1. Sc2N in R-3m: HSE06+D3(BJ) V/N 15.2 Å^3/atom
2. CdSnSTe in Pmm2: TPSS V/N 28.4 Å^3/atom
3. ordered In0.2Ga0.6Al0.2Sb in Imm2: DFT (PBEsol) V/N 29.8 Å^3/atom
4. ordered Sn0.5Ge0.5Te in Pm: DFT (PBEsol) V/N 29.0 Å^3/atom
5. ScZrP2 in C2/m: HSE06 hybrid DFT V/N 18.3 Å^3/atom
6. Sr2HgO2Br2 in C2/m: r2SCAN+D3(BJ) V/N 23.2 Å^3/atom
7. Cu8Al in I4/mmm: GFN1-xTB (tight binding) V/N 14.5 Å^3/atom
8. Ga4B2As3Sb3 in P3m1, +1.5% (0001) biaxial strain: MACE-MPA-0 (machine-learned potential) V/N 23.6 Å^3/atom
9. MgPtPd2 in P4/mmm: DFT-LDA V/N 14.5 Å^3/atom
10. HfTiBS in P63mc: MACE-MPA-0 (machine-learned potential) V/N 14.6 Å^3/atom
11. SnSiS4 in I-4: PET-OMat-S (machine-learned potential) V/N 26.9 Å^3/atom
12. CsCuF5 in Immm: HSE06 hybrid DFT V/N 17.1 Å^3/atom
13. TiMnSb in P4/nmm: HISS+SOC V/N 16.7 Å^3/atom
14. BaAgGa3 in I4mm, +1.6% (001) biaxial strain: r2SCAN+D3(BJ) V/N 22.9 Å^3/atom
15. aluminium nitride in Fm-3m, at a pressure of 15 GPa: AM05 V/N 7.9 Å^3/atom; vs experiment: AlN (P63mc) at ambient pressure: volume = 10.43 Å³/atom (diffraction)
16. CuPd2In3 in P-3m1: HSE06 hybrid DFT V/N 17.3 Å^3/atom